First-principles data

We ran r2SCAN on AlAuNiPd₃ [P6̄m2, #187] and found that its atomic volume is 14.7 A^3/atom.
We ran MACE-MPA-0+D3(BJ) (machine-learned potential) on In₃SSe₂ [P3m1, #156] (remark: without LO-TO splitting) and found that its top zone-centre optical mode is 266 cm-1.
When Mo₄Ta₃V₂ [P3̄m1, #164] is calculated with PBEsol, the atomic volume is 15.5 A^3/atom.
When monoclinic hafnium dioxide (biaxial ε∥ = -1.5%, (001) plane) is calculated with PBEsol (remark: without LO-TO splitting), the top zone-centre optical mode is 798 cm-1. As measured, unstrained HfO2 (P21/c) has a highest zone-centre phonon of 773 cm⁻¹ (Raman scattering).